At the PET-OMAD-S (machine-learned potential) level, Hf2NbSi (P4/mmm) (remark: without LO-TO splitting) shows a highest optical phonon frequency at Γ of 267 cm^-1.
According to DFT (PBEsol), Ba2SrSO6 (Fm-3m) (at 4.5 GPa) has a volume of 13.0 Å³ per atom.
According to r²SCANh, LiZnAsO4 (I-4) (on the lattice of LiZnPO4) has a calculated Eg^dir of 5.146 eV.
According to DFT-LDA, Ni2GaAl (P4/mmm) has a N(E) within ~0.2 eV of EF of 0.423 states/eV per atom and a mean Fermi velocity ⟨vF⟩ of 7.031 10⁵ m/s.
As measured, PtAs2 (Pa-3) has a volume of 17.70 Å³/atom (diffraction). According to PET-MAD-S 1.6 (machine-learned potential), pyrite-type PtAs2 has a volume of 18.2 Å³ per atom.
According to r2SCAN meta-GGA, Cr3SnGe2 (P6/mmm) has a calculated band gap of 0.00 eV.
At the HSE06 hybrid DFT level, Li3InAl2Se6 (I-4) shows a calculated Eg^dir of 3.373 eV.
At the DFT (PBEsol) level, GaPOS3 (P1) shows a lowest Γ-point phonon frequency excluding acoustic modes (imaginary reported as negative) of 88.46 cm^-1, a mean electronic dielectric constant ε∞ of 4.961 and a zero-frequency electronic refractive index (directional average) of 2.227.
At the DFT-LDA level, ScAl2N3 (Imm2) shows a volume of 11.4 Å³ per atom.
According to DFT (PBEsol), Y2In2GaN5 (R-3m) has an E_form of -0.66 eV/atom.
As measured, TiO2 (Pbcn) has a = 4.531, b = 5.501, c = 4.906 Å (powder, on the paper's own axes). As measured, unstrained TiO2 (columbite TiO2-II, Pbcn) has a density of 4.33 g/cm³. At the r2SCAN meta-GGA level, columbite TiO2 (-1.5% biaxial strain in the (001) plane) shows a lattice parameter a of 4.478 Å, a b-axis lattice constant of 5.431 Å, a unit cell dimension c of 4.956 Å, a density of 4.402 g/cm3, a mean nearest-neighbour distance of 1.865 Å and a smallest first-neighbour distance of titanium of 1.865 Å.
According to DFT (PBEsol), La2AgSi (Pmmm) has an incompressibility of 61 GPa.
As measured, SrN6 (Fddd) has a = 6.12, b = 11.546, c = 11.826 Å (single crystal, single-crystal X-ray diffraction, on the paper's own axes) and a density of 2.73 g/cm³. At the HSE06 hybrid DFT level, SrN6 (Fddd) shows a lattice parameter a of 6.120 Å, a b-axis lattice constant of 11.58 Å, a unit cell dimension c of 12.03 Å, a density of 2.674 g/cm3, a mean nearest-neighbour distance of 1.384 Å and an average distance between Sr and its 8 nearest neighbours of 2.719 Å.
At the DFT (PBEsol) level, AgCuIn2S2Te2 (C2) shows a volume of 26.4 Å³ per atom.
According to r2SCAN meta-GGA, chalcostibite CuSbS2 (+1.2% biaxial strain in the (100) plane) has a longest center-to-vertex distance in the S coordination polyhedron of 2.431 Å and a strain along the (100) plane normal of -0.456 %.
At the r2SCAN meta-GGA level, Mg2Cd2Hg2Te3S3 (C2) shows a me* of 0.13 m_0.
At the HSE06 hybrid DFT level, Zr3WSi2 (Fmm2) (remark: without LO-TO splitting) shows a highest optical phonon frequency at Γ of 394 cm^-1.
According to optB86b-vdW, In3AlN3Sb (Cm) has a calculated band gap of 0.00 eV.
According to DFT-LDA, Mg4Se3S (Pm-3m) has an alloy formation enthalpy from the Fm-3m parent compounds MgS and MgSe of 17.40 meV/atom.
Measurements on Si0.5Ge0.5 (alloy, amorphous) find an optical gap of 1.45 eV (film, hydrogenated a-Si,Ge:H, about 50 at.% Ge, glow discharge, Tauc plot). According to HSE06 hybrid DFT, zinc blende SiGe (+2.4% biaxial strain in the (111) plane) has a calculated band gap of 0.97 eV.
At the HSEsol level, Rh2In2Sn (P-3m1) (-1.5% biaxial strain in the (0001) plane) shows a lowest Γ-point phonon frequency excluding acoustic modes (imaginary reported as negative) of 126.8 cm^-1.
According to MS-PBEl, Zr2W3N5 (P-6m2) (on the lattice of Ti2W3N5) has a N(E) within ~0.2 eV of EF of 0.264 states/eV per atom.
At the DFT (PBEsol) level, In2TeS4 (I4/m) shows a stiffness matrix element C44 of 8.06 GPa, a Hill-averaged Poisson ratio of 0.210, a speed of sound (longitudinal, polycrystalline) of 2.964 km s⁻¹, a polycrystalline shear wave velocity of 1.796 km s⁻¹ and a Debye characteristic temperature from elastic data of 201.1 K.
According to DFT-LDA, CrAlH6 (R-3) has a largest atomic spin magnetic moment of 2.676 Bohr magnetons.
When Ta2N (P-31m) is measured, a = 5.255, c = 4.919 Å (trigonal). When Ta2N (hexagonal, P63/mmc) is measured, the density is 15.86 g/cm³ (theoretical density). At the DFT (PBEsol) level, hexagonal Ta2N (P-31m) shows a lattice parameter a of 5.263 Å, a unit cell dimension c of 4.913 Å, a density of 15.89 g/cm3 and a mean nearest-neighbour distance of 2.137 Å.
When SiP (Cmc21) at ambient pressure is measured, the density is 2.4 g/cm³ (powder). According to r²SCAN+D3(BJ), SiP (R3m) (at 1 GPa) has a lattice parameter a of 3.493 Å, a unit cell dimension c of 22.34 Å, a density of 2.493 g/cm3, a mean nearest-neighbour distance of 2.248 Å, a smallest first-neighbour distance of phosphorus of 2.248 Å and a longest center-to-vertex distance in the P coordination polyhedron of 2.249 Å.
At the optB88-vdW level, Rb3NbO4 (I4/mmm) shows an E_form of -1.95 eV/atom.
At the r²SCAN+SOC level, CaPdLiZn (R3m) shows a volume of 20.4 Å³ per atom.
According to PET-OMAD-S+D3(BJ) (machine-learned potential), Ag2HfBr5Cl (Cm) has an E_form of -1.13 eV/atom.
At the r2SCAN meta-GGA level, ZnPbP2 (I-42d) shows a density of 5.818 g/cm3, a mean nearest-neighbour distance of 2.439 Å, a lattice parameter a of 5.740 Å, a unit cell dimension c of 11.59 Å and an average distance between Pb and its 4 nearest neighbours of 2.620 Å.
According to PET-OMAD-S (machine-learned potential), NbWRuC3 (Cm) has a lowest Γ-point phonon frequency excluding acoustic modes (imaginary reported as negative) of 181.8 cm^-1.
According to DFT (PBEsol), PtNiCu2Al4 (Pmmm) (remark: without LO-TO splitting) has a highest optical phonon frequency at Γ of 386 cm^-1.